Computed values

With DFT-r2SCAN, we obtain for Ba₂Sr₅Au₄ [C2/m, no. 12] an ωp of 2.10 eV, a root mean square (RMS) electron velocity on the Fermi surface of 3.38 ×10⁵ m/s, a product of electrical resistivity ρ and carrier mean free path λ of 40.8 ×10⁻¹⁶ Ω m², a ħω_p,min of 1.99 eV, a maximum plasma frequency of 2.28 eV and a ρλ product along the best axis of 35.2 ×10⁻¹⁶ Ω m².
With DFT-r2SCAN, we obtain for RbMnPaN3 [P21/m] a formation energy per atom of -1.1 eV atom⁻¹.
With r2SCAN+rVV10, we obtain for Ce₂SbBr₂ [P-3m1, no. 164] a calculated band gap with SOC of 0.00 eV.
Calculations on Nb₅Mo₄Co [P4/mmm, no. 123] with DFT-r2SCAN yield a net magnetization of 0.1 μB per atom.
With r2SCAN+rVV10, we obtain for C15H18O3S2 [Cc] a hole eff. mass (b direction) of 2.1 m0 and a hole effective mass along the a axis of 7.3 m0.
Calculations on Rb4La3SbS8 [R-3m] with r2SCAN + SOC yield a valence-band spin splitting Δv of 0.00 meV, a valence-band spin-splitting constant of 0.00 eV Å, an energy separation of the spin-split conduction bands of 0.00 meV and a conduction-band spin-splitting constant α of 0.00 eV Å.
With DFT-r2SCAN, we obtain for KAg₂Be₂F₇ [R32, no. 155] a basal-plane hole effective mass of 22 m0.
Calculations on Fr₄PuO₅ [I4, no. 79] with r2SCAN+rVV10 yield an energy above the ground-state hull of 11 meV per atom, a ρ_calc of 8.10 g/cm^3 and an energy of formation including the spin-orbit interaction of -2.165 eV atom⁻¹.
Calculations on La3Pd4As4 [Immm] with DFT-r2SCAN yield a ρλ figure of merit along the worst transport axis of 125 ×10⁻¹⁶ Ω m².
With r2SCAN+rVV10 shifted to the HSE06 gap, we obtain for CsTlSnCl₆ [P312, no. 149] a long-wavelength refractive index of 1.70, a high-frequency relative permittivity of 2.90, a RI at 589 nm of 1.74, an optical birefringence (λ → ∞) of 0.038, a Δn at 589 nm of 0.044 and an Abbe no. of 28.
Calculations on Ba₃CeSn₂O₉ [P-3m1, no. 164] with r2SCAN + SOC yield a valence-band spin splitting Δv of 0.00 meV, a valence-band spin-splitting constant of 0.00 eV Å, an energy separation of the spin-split conduction bands of 0.00 meV and a conduction-band spin-splitting constant α of 0.00 eV Å.
Calculations on Fr₂Rb₂CuO₂ [C2/m, no. 12] with r2SCAN+rVV10 yield a real part of the relative permittivity at 633 nm of 1.8 and an imaginary part of the dielectric constant at a wavelength of 633 nm of 1.0.
Calculations on LiIrTeO₆ [P-31c, no. 163] with DFT-r2SCAN yield a Fermi-level DOS projected onto Ir 5d orbitals (per eV per Ir atom) of 0.87, a Fermi-level DOS projected onto Te 5s orbitals (per eV per Te atom) of 0.032, a Fermi-level DOS projected onto Te 5p orbitals (per eV per Te atom) of 0.024 and a Fermi-level DOS projected onto O 2p orbitals (per eV per O atom) of 0.13.
With DFT-r2SCAN, we obtain for SrIn₂N₂ [P6₃/mmc, no. 194] a compression modulus of 99 GPa.
With DFT-r2SCAN, we obtain for YNi₂Ge₂ [I4/mmm, no. 139] a R(450 nm) of 40 %, a R(550 nm) of 39 %, a R(633 nm) of 40 % and a R(650 nm) of 42 %.
With DFT-r2SCAN, we obtain for K₂Cu₃MgF₁₂ [R-3m, no. 166] a mean net atomic charge of K from Bader analysis of 0.94 e, a mean net atomic charge of Cu from Bader analysis of 1.68 e, a mean net atomic charge of Mg from Bader analysis of 1.79 e and a mean net atomic charge of F from Bader analysis of -0.73 e.
Calculations on Sc2NiIr3Si4 [P-4m2] with DFT-r2SCAN yield a R(450 nm) of 43 %, a R(550 nm) of 46 %, a R(633 nm) of 56 % and a R(650 nm) of 57 %.
With DFT-r2SCAN, we obtain for Ba2Al7Sn [P-4m2] (remark: metallic, and in good metals electrons carry most of the heat) a κe (Wiedemann–Franz, 300 K) of 38 W/m·K, a K/μ of 1.44, a P-wave velocity VP of 5.07 km s⁻¹, a shear sound velocity of 3.05 km s⁻¹, an average speed of sound of 3.37 km s⁻¹, a characteristic Debye temperature Θ of 345 K and a glass limit of κ_lat of 0.73 W/m·K.
In experiments on K8Na3Tl13 (R-3m), the band gap is 0 eV (metallic, no gap). With DFT-HSE06, we obtain for K8Na3Tl13 [R-3m] a calculated band gap of 0.0 eV.
Calculations on Sc₂CSb [P6₃/mmc, no. 194] with DFT-r2SCAN yield a compression modulus of 106 GPa.
Calculations on ZnV₂Se₄ [I4₁/amd, no. 141] with DFT-r2SCAN yield a formation energy per atom of -0.9 eV atom⁻¹.
With r2SCAN+rVV10, we obtain for SnBi3 [Pmm2] a real part of the relative permittivity at 633 nm of -30 and an imaginary part of the dielectric constant at a wavelength of 633 nm of 26.
With r2SCAN+rVV10, we obtain for Cs₂SiSe₄ [C2/m, no. 12] a Si-site Vzz of -3.33 ×10²¹ V/m² and a ηQ(Si) of 0.27.
Calculations on Hf3ZrPt12 [P4/mmm] with DFT-r2SCAN yield a real part of the relative permittivity at 633 nm of 12 and an imaginary part of the dielectric constant at a wavelength of 633 nm of 43.
Calculations on CsIn₂ZrCl₈ [P-1, no. 2] with r2SCAN+rVV10 yield a Fermi-level DOS projected onto In 5s orbitals (per eV per In atom) of 0.91, a Fermi-level DOS projected onto In 5p orbitals (per eV per In atom) of 0.021, a Fermi-level DOS projected onto Zr 4d orbitals (per eV per Zr atom) of 0.21 and a Fermi-level DOS projected onto Cl 3p orbitals (per eV per Cl atom) of 0.10.
Calculations on Ni2ZnIn2 [Immm] with DFT-r2SCAN yield a Fermi-level DOS projected onto Ni 3d orbitals (per eV per Ni atom) of 0.54, a Fermi-level DOS projected onto Zn 3d orbitals (per eV per Zn atom) of 0.013, a Fermi-level DOS projected onto In 5s orbitals (per eV per In atom) of 0.084 and a Fermi-level DOS projected onto In 5p orbitals (per eV per In atom) of 0.36.
With r2SCAN+U, we obtain for Cu₃(PO₄)₂ [P2₁/c, no. 14] a P-site Vzz of -2.52 ×10²¹ V/m² and a ηQ(P) of 0.70.
With r2SCAN+U, we obtain for RbU₂O₆ [Imma, no. 74] a formation energy per atom of -3.2 eV atom⁻¹.
Calculations on TaNb3W4 [Pmmm] with DFT-r2SCAN yield a Fermi-level DOS projected onto Ta 5d orbitals (per eV per Ta atom) of 0.50, a Fermi-level DOS projected onto Nb 4d orbitals (per eV per Nb atom) of 0.49 and a Fermi-level DOS projected onto W 5d orbitals (per eV per W atom) of 0.65.
With DFT-r2SCAN, we obtain for Ti₆Nb₂Mo [P-3m1, no. 164] an absolute value of the nuclear quadrupole coupling constant of molybdenum of 0.027 MHz and a highest zero-field quadrupole resonance frequency of the Mo nuclei of 0.008 MHz.
With r2SCAN+rVV10, we obtain for Rb₃CeBi₂Te₆ [C2/m, no. 12] an absolute local spin moment on Ce including SOC of 1.04 Bohr magnetons.
Calculations on Pr2USe5 [Pnma] with r2SCAN+rVV10 yield an electron density-of-states effective mass of 1.1 m0, an effective conduction band density of states (300 K) of 3e+19 cm⁻³, an energy distance to the next-lowest conduction band with the same spin orientation of 0.28 eV, an effective hole mass of 1.9 m0, a hole DOS effective mass of 2.8 m0 and a valence band effective density of states Nv at 300 K of 1.1e+20 cm⁻³.